lithium tellurate [R-3c, rhombohedral] was studied in r2SCAN, where its cell volume per atom equals 10.9 Å3/atom. In the lab, Li2TeO4 (P4122) shows a volume of 10.82 Å³/atom (diffraction).

Within r²SCAN+rVV10, Ho3Er3Ta4B20 [P6/mmm] is found to have a B_0 of 229 GPa.

Ca2Pd5Ga4 [Fmmm] was studied in r2SCAN, where its magnetic moment per atom equals 0.00 μB per atom.

Within r²SCAN+rVV10, LiAgIn2Se4 [P2/m, monoclinic] is found to have a calculated band gap of 0.07 eV.